| Formula | Symmetry | Case | Method | Remark | Average volume per atom [Å³/atom] | observed |
|---|---|---|---|---|---|---|
| Ba2FeNbO6 (barium iron niobate) | P4/mmm | [100] axis strained uniaxially by +1% | DFT-PBEsol | not the ground state | 13.1 | - |
| Ga4AlN5 | I-4 | - | MACE-MPA-0 (machine-learned potential) | - | 11.5 | - |
| TiO2 | Fd-3m | - | rev-vdW-DF2 | - | 24.6 | TiO2 (P42/mnm): volume = 10.41 Å³/atom (diffraction) |
| NbP (niobium phosphide) | P6_3/mmc | - | DFT (r2SCAN) | - | 16.4 | - |